Task: estimate the DFT-PBEsol result for MgLa2 (space group P4/mmm, #123).
Answer: resistivity times mean free path, ρλ (along c) 23.22 10⁻¹⁶ Ω m²

Task: estimate the DFT (LDA) result for ScZrF6 (space group Fm-3m).
Answer: computed band gap 0.00 eV

Task: estimate the DFT-HSE06 result for Mg3NiO4 (space group Pm-3m, #221).
Answer: magnetic moment 0.00 μB per atom

Task: estimate the SevenNet-l3i5 (machine-learned potential) result for Na2CuAs (space group Cmcm, #63) (-2% [001] uniaxial strain) (remark: without LO-TO splitting).
Answer: highest zone-center phonon 265 cm⁻¹

Q: What does sX-LDA give for 1T-palladium diselenide?
A: The density of states within about 0.2 eV of the Fermi level is 0.339 states/eV per atom and the mean Fermi velocity is 6.838 10⁵ m/s.

Task: estimate the DFT-HSE06 result for LaPt2Au (space group P4/mmm).
Answer: volume 19.4 Å³ per atom

Task: estimate the PET-MAD-S 1.6 (machine-learned potential) result for VMoSi (space group Ima2, #46) (remark: without LO-TO splitting).
Answer: highest zone-center phonon 478 cm⁻¹

Q: What does SG4 give for Sc3Ru2Tl (space group P4/mmm)?
A: The elastic constant C33 is 125.8 GPa, the elastic constant C44 is 56.25 GPa, the Poisson's ratio (Hill average) is 0.302, the longitudinal speed of sound in a polycrystal is 4.686 km/s, the transverse speed of sound in a polycrystal is 2.497 km/s and the elastic Debye temperature is 316.6 K.

Task: estimate the SCAN+rVV10 result for Li2CuAsS4 (space group I-42m, #121).
Answer: volume 18.9 Å³ per atom

Task: estimate the HISS result for aluminum diboride (AlB2) (space group P6/mmm, #191).
Answer: lowest optical phonon at the zone centre (negative if imaginary) 315.8 cm⁻¹

Q: What does DFT-PBEsol give for BaSrIrGa (space group R3m, #160) (remark: doubtful)?
A: The resistivity from phonons at 300 K (in the basal plane) is 96.53 μΩ cm, the resistivity from phonons at 300 K (along c) is 89.56 μΩ cm, the electron-phonon coupling constant λ is 0.461 and the electrons' mean free path at 300 K is 5.515 nm.

Task: estimate the PET-OMat-S+D3(BJ) (machine-learned potential) result for BeZn3S2Se2 (space group Cmm2, #35).
Answer: volume 19.5 Å³ per atom

Q: What does SevenNet-l3i5+D3(BJ) (machine-learned potential) give for barium zincate (BaZnO2) (space group Cmcm, #63)?
A: The volume is 15.8 Å³ per atom.
As measured, BaZnO2 (P3121) has a volume of 16.84 Å³/atom (diffraction).

Q: What does PET-MAD-S 1.6 (machine-learned potential) give for Mo6GaSi (space group Pm-3, #200) (remark: without LO-TO splitting)?
A: The highest zone-center phonon is 298 cm⁻¹.

Q: What does GFN1-xTB (tight binding) give for GeSn6C (space group P3m1, #156) (biaxial ε∥ = +2.4%, (0001) plane)?
A: The volume is 27.4 Å³ per atom.

Task: estimate the DFT (LDA) result for CaPb2Te3 (space group Immm).
Answer: formation energy -0.79 eV per atom

Q: What does DFT-PBEsol give for WCu5 (space group R32, #155)?
A: The magnetic moment is 0.10 μB per atom.

Task: estimate the PET-OMAD-S (machine-learned potential) result for TaNb2AsSb2 (space group Imm2).
Answer: formation energy -0.31 eV per atom

Q: What does DFT-PBEsol give for scheelite-type barium tungstate ([110]–[001] shear strain: +3.6%)?
A: The energy relative to the unstrained cell is 1.791 meV/atom and the shear stress is 0.963 GPa.

Task: estimate the GW (G0W0@r²SCAN) result for ordered In0.8Ga0.2P (space group R3m, #160) (cell parameters taken from In4GaAs5).
Answer: computed smallest direct gap 0.700 eV
In the lab, unstrained In0.8Ga0.2P (alloy, F-43m) shows a band gap of 1.54 eV (single crystal, 300 K, direct, absorption).

Task: estimate the DFT-PBEsol result for MgCdHgTe3 (space group Cm, #8).
Answer: volume 34.0 Å³ per atom

Q: What does AM05 give for In3GaAl2N6 (space group P3m1, #156)?
A: The computed smallest direct gap is 0.528 eV.

Q: What does DFT-PBEsol give for Al4GaN4As (space group Imm2, #44)?
A: The transverse speed of sound in a polycrystal is 3.827 km/s and the elastic Debye temperature is 550.2 K.

Q: What does PBEsol+SOC give for WV2S2Se4 (space group Cm, #8)?
A: The density of states within about 0.2 eV of the Fermi level is 0.482 states/eV per atom, the largest spin moment on one atom is 0.641 μB and the largest orbital moment on one atom, in size is 0.005 μB.